Calculated properties

* MgLa2O4 in Cmce, no. 64, on the lattice of MgIn2O4: LAK directional harmonic mean hole mass ⟨1/mh*⟩⁻¹ 1.427 m_0
* SbPOCl8 in Pnma, no. 62, at 1.5 GPa: rVV10 (remark: without LO-TO splitting) top zone-centre optical mode 1085 cm-1
* Sb4TeSe3Cl4 in P3m1, no. 156, -0.8% biaxial strain in the (0001) plane: r2SCAN+D3(BJ) average electron effective mass 0.26 m_0
* Hf3Mn2Ag in P4/mmm, no. 123: r2SCAN+rVV10 D(E) averaged from about 0.2 eV below to about 0.2 eV above EF 0.633 states/eV per atom
* Nb2Ni2In in P4/mbm, no. 127: MACE-MPA-0 (machine-learned potential) C44 77.65 GPa, Poisson's ratio (Voigt–Reuss–Hill average) 0.343, longitudinal acoustic velocity (polycrystalline average) 5.282 km s⁻¹, S-wave velocity of the polycrystalline material 2.582 km s⁻¹, Debye temperature (elastic) 344.5 K
* Co5Cu2 in Immm, no. 71: EAM (force field) average volume per atom 11 Å³ per atom
* Na3VTe4 in P-43m, no. 215: r²SCAN average electron effective mass 2.74 m_0
* ordered Ge0.5Si0.5O2 in I41md, no. 109, +3% biaxial strain in the (001) plane: HSE calculated band-gap energy 5.0 eV
* Mg2TiVIr2Zn2 in P-4m2, no. 115: SOGGA D(E) averaged from about 0.2 eV below to about 0.2 eV above EF 0.711 states/eV per atom
* hafnium tetrachloride in P2/c, no. 13, -2% biaxial strain in the (001) plane: rev-vdW-DF2 cell parameter a 6.162 angstrom, b lattice parameter 7.205 angstrom, cell parameter along the c axis 6.195 angstrom, density 4.053 g/cc, ⟨dNN⟩ 2.379 angstrom, shortest bond length from Cl to its first coordination sphere 2.311 angstrom [measured: HfCl4 (P2/c): a = 6.327, b = 7.377, c = 6.2 Å (diffraction, on the paper's own axes); unstrained HfCl4 (P2/c): density = 3.9 g/cm³]
* CrPd5Cu2 in I4/mmm, no. 139, on the lattice of CrNi5Cu2: AM05 magnetization M 0.3 Bohr magnetons per atom
* Nb2AuAl3 in R-3m, on the lattice of Nb2NiAl3: r²SCAN C44 146.7 GPa, Poisson's ratio (Voigt–Reuss–Hill average) 0.241, longitudinal acoustic velocity (polycrystalline average) 6.988 km s⁻¹, S-wave velocity of the polycrystalline material 4.085 km s⁻¹, Debye temperature (elastic) 549.1 K
* ErFeC2 in Amm2: GGA-PBEsol cell parameter a 3.614 angstrom, b lattice parameter 4.477 angstrom, cell parameter along the c axis 5.732 angstrom, density 8.849 g/cc, ⟨dNN⟩ 1.807 angstrom [measured: a = 3.531, b = 4.543, c = 5.98 Å (polycrystal, powder diffraction, on the paper's own axes)]
* ZnSiBiSb in I212121, no. 24: r²SCAN polycrystalline shear modulus in the Voigt-Reuss-Hill approximation 30.06 GPa, Young's modulus E in the Hill approximation 75.49 GPa, Poisson's ratio (Voigt–Reuss–Hill average) 0.256, longitudinal acoustic velocity (polycrystalline average) 3.870 km s⁻¹, S-wave velocity of the polycrystalline material 2.217 km s⁻¹, Debye temperature (elastic) 239.2 K
* ZnTe in P6422, at 6 GPa: HSE calculated band-gap energy 1.6 eV [measured: ZnTe (zincblende, F-43m) at ambient pressure: band gap = 2.3 eV]
* C14F8S2 in P21/c, no. 14: HSE06+D3 average volume per atom 13 Å³ per atom
* Ag3AuIn8 in I4122, no. 98: BEEF-vdW (remark: doubtful) D(E) averaged from about 0.4 eV below to about 0.4 eV above EF 0.364 states/eV per atom
* SrYMg4Pt2 in Amm2, no. 38, -2% uniaxial strain along [100]: HSE03 average volume per atom 23 Å³ per atom
* Hf2Ti2IrCu in P4/mmm, -3.6% biaxial strain in the (001) plane, other dimensions held: r2SCAN+SOC D(E) averaged from about 0.2 eV below to about 0.2 eV above EF 0.413 states/eV per atom, E_strained − E_unstrained 52.93 meV atom⁻¹, mean in-plane stress (negative in compression) -15.14 GPa
* VPd5 in Cmmm, no. 65, -2.4% biaxial strain in the (100) plane, other dimensions held: LDA D(E) averaged from about 0.2 eV below to about 0.2 eV above EF 0.969 states/eV per atom, spin polarisation near the Fermi level 24.05 %, maximum local spin moment 0.468 Bohr magnetons
* copper germanium selenide in Fdd2, no. 43, at 6 GPa: r²SCAN D(E) averaged from about 0.4 eV below to about 0.4 eV above EF 0.088 states/eV per atom
* GdGa2Sb in P4/mmm, no. 123: GGA-PBEsol D(E) averaged from about 0.2 eV below to about 0.2 eV above EF 0.425 states/eV per atom, spin polarisation near the Fermi level -17.22 %, maximum local spin moment 6.734 Bohr magnetons
* Ta4Rh4As3P in Pm: r²SCAN formation energy from the elements -0.6 eV per atom
* SbICl6 in P-421m, no. 113: SevenNet-l3i5+D3(BJ) (machine-learned potential) (remark: without LO-TO splitting) top zone-centre optical mode 398 cm-1
* L10 NiFe in P4/mmm: HSE calculated band-gap energy 0.0 eV
* germanium in P43212, no. 96, +3% biaxial strain in the (100) plane: revPBE0 strong-absorption onset (α = 10 μm⁻¹) 1.823 eV, R at 589 nm 51.50 %, index of refraction at 589 nm 5.994, extinction coefficient at 589 nm 0.717, index of refraction at 193 nm 1.048, extinction coefficient at 193 nm 2.916 [measured: unstrained Ge (Fd-3m): refractive index = 4.1016 (at 2058.1 nm, 300 K)]
* Mo2Co5Rh in Amm2, no. 38, +2% biaxial strain in the (010) plane: r²SCAN calculated band-gap energy 0.0 eV
* TiMnCoPt in Pmmm, no. 47: LDA magnetization M 0.5 Bohr magnetons per atom
* C14H18Ag2Cl4N2 in C2/m, no. 12: rVV10 (remark: doubtful) directional harmonic mean hole mass ⟨1/mh*⟩⁻¹ 2.646 m_0
* SrIrGe3 in I4mm, no. 107, +1.5% uniaxial strain along [110]: MACE-MPA-0 (machine-learned potential) E_strained − E_unstrained 1.103 meV atom⁻¹, σ_uniaxial (tensile > 0) 1.127 GPa
* Cs2GaH4F in P4/mmm, no. 123, on the lattice of Cs2AlH4F: r²SCAN strong-absorption onset (α = 10 μm⁻¹) 4.029 eV, R at 589 nm 8.395 %, index of refraction at 589 nm 1.816, extinction coefficient at 589 nm 0.001, index of refraction at 193 nm 1.769, extinction coefficient at 193 nm 0.635
* RbCd4P2As in R-3m, no. 166: GGA-PBEsol average volume per atom 25 Å³ per atom